Sb$_2$Se$_3$, 2D sheet
functional: RPBE
theoretical smallest direct gap: 0.927 eV

tetragonal BaTiO3 [P4mm], +0.75% biaxial strain in the (001) plane
functional: GGA-PBE
lattice constant a: 4.026 Å
lattice constant c: 4.175 Å
density: 5.722 g/cm³
mean distance to the nearest neighbour: 2.101 Å
shortest distance from Ti to its first shell of neighbours: 1.819 Å
longest distance from Ti to its first shell of neighbours: 2.022 Å
measured: unstrained BaTiO3 (P4mm): a = 3.993, c = 4.037 Å (295 K, powder XRD); unstrained BaTiO3 (tetragonal, P4mm): density 6.02 g/cm³ (calculated from crystal structure)

PdCoNi$_2$ [F$\bar{4}$3m]
functional: GGA-PBE
volume: 12.3 Å³/atom

CrS$_2$ [R$\bar{3}$m]
functional: rev-vdW-DF2
remark: doubtful
volume: 17.3 Å³/atom

HfTiN [Cmmm], under uniaxial strain of -1.5% in the [100] direction
functional: r2SCAN meta-GGA
density of states within about 0.2 eV of the Fermi level: 0.427 states/eV per atom
energy relative to the unstrained cell: 3.433 meV/atom
uniaxial stress, positive in tension: -5.316 GPa

SrZrO$_3$ [Cmcm], under biaxial strain of -1.5% in the (001) plane
functional: CHGNet 0.3.0 (machine-learned potential)
energy relative to the unstrained cell: 4.639 meV/atom
mean in-plane stress, positive in tension: -3.440 GPa

Pb$_7$SnS$_4$Se$_4$ [Cmmm], under biaxial strain of -0.5% in the (100) plane
functional: PET-MAD-S 1.6 (machine-learned potential)
volume: 27.8 Å³/atom

Os [P6$_3$/mmc]
functional: SCAN
mean Fermi velocity: 8.418 10⁵ m/s